| Crystal | Symmetry | Case | Theory | Remark | Maximum zone-center phonon frequency (no LO-TO splitting) [cm⁻¹] | observed |
|---|---|---|---|---|---|---|
| Pb2HfNbO6 | P4/mmm | - | MACE-MPA-0 (machine-learned potential) | without LO-TO splitting | 628 | - |
| AuI (aurous iodide) | P6_3mc | - | MACE-MPA-0+D3(BJ) (machine-learned potential) | without LO-TO splitting | 112 | - |
| AgCuAl2 | P2/m | +2.4% biaxial strain in the (001) plane, other dimensions held | DFT (PBE) | without LO-TO splitting | 304 | - |
| hexagonal close-packed iridium | - | (0001) in-plane biaxial strain of +2%, no out-of-plane cell relaxation | MEAM (force field) | without LO-TO splitting | 262 | - |
| NaMnVF6 | P42nm | - | MACE-MPA-0 (machine-learned potential) | without LO-TO splitting | 534 | - |
| InGa2As2Sb | I-4m2 | [110], [001] shear strain component = +3.6% | DFT (r2SCAN) | without LO-TO splitting | 243 | - |
| delafossite CuRhO2 | - | biaxially strained by +1.2% in the (0001) plane | DFT (PBE) | without LO-TO splitting | 659 | - |
| ordered Sn0.5Si0.5O2 | Cmmm | biaxially strained by +0.8% in the (001) plane | DFT (PBEsol) | without LO-TO splitting | 811 | - |
| LiAlW2O8 | P2 | - | DFT (PBE) | without LO-TO splitting | 897 | - |
| ordered Sc0.75Ga0.25N | P4/mmm | - | DFT (PBE) | without LO-TO splitting | 659 | - |
| ZnSe | P6222 | - | DFT (PBEsol) | without LO-TO splitting | 239 | ZnSe (zinc blende, F-43m): highest zone-centre phonon 205 cm⁻¹ (powder, 300 K, Raman scattering) |
| HfNbSiGeO8 | I-4m2 | - | MACE-MPA-0 (machine-learned potential) | without LO-TO splitting | 951 | - |